* Hg₂ZnTe₃ (space group #44), (010) face, 13.8 Å thin film: PBE+D3 calculated band gap 0.92 eV
* Co₃Mn (space group #221), (111) face, 7.9 Å thin film: GGA-PBE (remark: doubtful) calculated band gap 0.00 eV
* YPbPS (space group #123): optB88-vdW calculated band gap 0.00 eV
* orthorhombic PbF₂, (010) face, 5.8 Å thin film: HSE06@PBE calculated band gap 5.66 eV; vs expt.: bulk PbF2 (Fm-3m): band gap = 5.84 eV (298 K, reflectance)
* ZrTiCoSi2 (space group I-4m2), (100) surface, 7.6 Å film: r²SCAN calculated band gap 0.00 eV
* t-HfO₂: PBE0@PBE calculated band gap 7.20 eV; vs expt.: HfO2 (phase not stated): band gap = 5.9 eV
* Li₂HCl (space group #166), (101̄0) face, 4.8 Å thin film: GGA-PBEsol calculated band gap 3.46 eV
* Bi₂InSbTe₃Se₃ (space group #8), nanosheet, 2-layer-thick film: HSE06@PBE calculated band gap 0.74 eV
* PtPd2Bi3 (space group R-3c): GGA-PBE calculated band gap 0.00 eV
* NbMo (space group P2/m): r²SCAN calculated band gap 0.00 eV
* 24H-CdI₂ (space group #156), nanosheet, 1L: PBE+D3(BJ) calculated band gap 2.43 eV; vs expt.: bulk CdI2 (phase not stated): band gap = 3.1 eV (bulk)
* chalcopyrite ZnSnSb₂: HSE06 calculated band gap 0.31 eV; vs expt.: band gap = 0.4 eV (chalcopyrite)